Computed values

* ZnO in R-3m, on the lattice of NiO: PBEsol G_VRH 95.50 GPa, Hill-averaged Young's modulus 259.1 GPa, elastic stiffness c13 246.9 GPa, elastic stiffness c33 408.5 GPa, elastic stiffness c44 108.9 GPa, νH 0.357; vs lab value: unstrained ZnO (P63mc): shear modulus 45.5 GPa (single crystal, 298 K); unstrained ZnO (wurtzite, P63mc): Young's modulus 126 GPa (single crystal, average computed from measured stiffnesses), Poisson's ratio 0.35 (Voigt average from measured single-crystal stiffnesses)
* Os in P63/mmc, at 2.5 GPa: PBEsol ΔV/V -0.556 %
* GeSnO4 in Pmn21: PBEsol0 calculated lowest direct bandgap 3.793 eV
* rutile NiF2, +1.6% biaxial strain in the (001) plane: PBE mh* (harmonic average over directions) 6.002 m0, maximum local spin moment 1.641 μ_B; vs lab value: unstrained NiF2 (tetragonal, P42/mnm): ordered moment 2 μB (for Ni, 23 K)
* TaNbP2 in P-6m2: r²SCAN unit-cell edge length a 3.325 Å, c-axis length 6.642 Å, ρ 8.767 g/cc, avg. NN distance rNN 2.537 Å, shortest center-to-vertex distance in the P coordination polyhedron 2.536 Å, first-shell P bond distance (max.) 2.541 Å
* WVSi2 in Pmm2: PET-OMAD-S (machine-learned potential) V/N 13.8 Å³ per atom
* RuNi3SiGe3 in Pm: optB86b-vdW (remark: doubtful: it includes the strain energy of another functional's geometry) formation energy per atom -0.36 eV per atom
* BaBiO2Cl in Cmcm, -2% biaxial strain in the (001) plane: HSEsol calculated Eg 4.39 eV; vs lab value: unstrained BaBiO2Cl (Cmcm): band gap 3.71 eV (powder, UV-vis diffuse reflectance)
* RbAlO2 in Pna21, -2% biaxial strain in the (001) plane: PBE unit-cell edge length a 5.575 Å, b-axis length 7.800 Å, c-axis length 5.813 Å, ρ 3.796 g/cc, avg. NN distance rNN 2.027 Å, shortest center-to-vertex distance in the Rb coordination polyhedron 2.817 Å
* trigonal Se in P3221, at 4 GPa: LDA V/N 21.4 Å³ per atom; vs lab value: Se (P3221) at ambient pressure: volume 27.10 Å³/atom (diffraction)
* rock-salt TiN, +0.5% uniaxial strain along [001]: MEAM (force field) strain energy per atom 0.413 meV atom⁻¹, uniaxial stress (tension positive) 2.734 GPa
* Zn2SSe in P3m1, +0.5% uniaxial strain along [0001]: PBEsol mh* (harmonic average over directions) 0.335 m0, strain energy per atom 0.149 meV atom⁻¹, uniaxial stress (tension positive) 0.568 GPa